DFT results

Calculations on KFe2As2 in I4/mmm (uniaxial strain ∥ [100]: +0.5%) with PBEsol yield a density of states N(E) averaged over approximately E_F ± 0.2 eV of 0.853 states/eV per atom, an electron spin polarization in an energy window around E_F of -65.23 %, a maximum local spin moment of 0.801 μB, a strain energy of 0.077 meV/atom and a uniaxial tensile stress (negative in compression) of 0.238 GPa.
With PBE, we obtain for Sm2Co6NiSi4 in R-3m an E_f of -0.18 eV per atom.
Calculations on rock-salt NaBr in Fm-3m with HSE06 yield a computed band gap E_g of 5.27 eV. Experimentally, it has a band gap of 7.5 eV (NaCl structure, approximate value).
With PBE+U, we obtain for Sr3TiFeO6 in R-3c a unit-cell parameter a of 9.842 Å and a lattice parameter c of 10.96 Å.
Calculations on NbW in Cmme with PBE yield a mass density of 13.52 g/cm^3, a mean distance to the closest neighbouring atom of 2.760 Å, a unit-cell parameter a of 3.229 Å, a length of lattice vector b of 4.574 Å, a lattice parameter c of 9.209 Å and an average distance from the Nb site to its 14 nearest neighbors of 3.018 Å.
With PBEsol, we obtain for RbYOSe in Pmm2 a mass density of 3.795 g/cm^3, a mean distance to the closest neighbouring atom of 2.463 Å, a unit-cell parameter a of 3.765 Å, a length of lattice vector b of 4.625 Å, a lattice parameter c of 6.769 Å and an average distance from the Y site to its 2 nearest neighbors of 2.144 Å.
With HSE06@PBE, we obtain for KLiSnN2 in P-4m2 ((100) biaxial strain, ε = -1%) a computed band gap E_g of 1.58 eV.
With HSE06, we obtain for ordered Sc0.5In0.5N in P4/nmm a computed minimum direct band gap of 1.716 eV.
Calculations on a nanosheet of BiSbSeTe2 (ε_biax = +3% in plane) with r2SCAN+D3(BJ) yield a hole effective mass m_h* harmonically averaged over directions of 0.592 m₀, a strain energy of 13.93 meV/atom and a mean in-plane stress (σ_xx + σ_yy)/2 (negative in compression) of 2.315 N/m.
Calculations on a nanosheet of BSb (boron antimonide) (ε_biax = -1% in plane) with SevenNet-0 (machine-learned potential) yield a lowest zone-center optical phonon frequency (negative if imaginary) of -106.9 1/cm.
With PBEsol, we obtain for Y3ScIn4B4N12 in P3m1 a lowest zone-center optical phonon frequency (negative if imaginary) of 65.67 1/cm.
Calculations on Fe4CoPdNi2 in P4/mmm with EAM (force field) (remark: doubtful: it relaxed to a cell whose proportions differ from the given one's by over 8%) yield a C44 of 107.9 GPa, a polycrystalline Poisson's ratio ν (Hill average) of 0.347, a longitudinal sound velocity v_l (polycrystalline) of 5.119 km/s, a polycrystalline transverse sound velocity of 2.479 km/s and a Debye temperature Θ_D from the average sound velocity of 363.2 K.
Calculations on Si2CGe in P3m1 (uniaxial strain ∥ [0001]: -1.2%) with PBEsol yield a density of states N(E) averaged over approximately E_F ± 0.2 eV of 0.254 states/eV per atom, a mean Fermi velocity ⟨v_F⟩ of 5.359 10⁵ m/s, a strain energy of 1.218 meV/atom and a uniaxial tensile stress (negative in compression) of -2.439 GPa.
With PBE, we obtain for Ta2Se5 in Cmmm a cell volume per atom of 28.8 Å³/atom.
Calculations on wurtzite gallium monoarsenide in P63mc with GFN1-xTB (tight binding) yield a cell volume per atom of 24.1 Å³/atom. As measured, GaAs (F-43m) has a volume of 22.59 Å³/atom (diffraction).
Calculations on In8TeSSe6 in Cm (+0.8% biaxial strain in the (100) plane) with PBE+D3(BJ) yield a cell volume per atom of 30.0 Å³/atom.
With r²SCAN, we obtain for CsMgI3 (cesium magnesium triiodide) in P63/mmc (in the CsMnI3 lattice) a computed band gap E_g of 3.71 eV. Measurements on unstrained CsMgI3 (CsNiCl3 type, P63/mmc) find a band gap of 4.8 eV (approximate value).
Calculations on CsLiSnN2 in P-4m2 ((001) biaxial strain, ε = +0.5%) with GW (G₀W₀@PBE) yield a computed minimum direct band gap of 1.367 eV.
With PBEsol, we obtain for ordered KTa0.5Nb0.5O3 in P4/mmm a lowest zone-center optical phonon frequency (negative if imaginary) of -166.9 1/cm and a direction-averaged optical dielectric constant of 5.989.
With PBEsol, we obtain for HfTiO2 in P321 a cell volume per atom of 11.2 Å³/atom.
Calculations on CsKMgS2 in P-4m2 with LDA yield an electron band mass of 0.69 m₀.
Calculations on ordered In0.6Al0.4P0.4Sb0.6 in Imm2 with PET-OMAD-S (machine-learned potential) (remark: without LO-TO splitting) yield a maximum zone-center phonon frequency (no LO-TO splitting) of 362 1/cm.
Calculations on Cd3P2 (tricadmium diphosphide) in Pn-3m with PBEsol yield a cell volume per atom of 23.0 Å³/atom. Experiment gives it a volume of 22.25 Å³/atom (diffraction).
With PBE, we obtain for Ge3Si2C3 in P3m1 a density of states N(E) averaged over approximately E_F ± 0.2 eV of 0.199 states/eV per atom.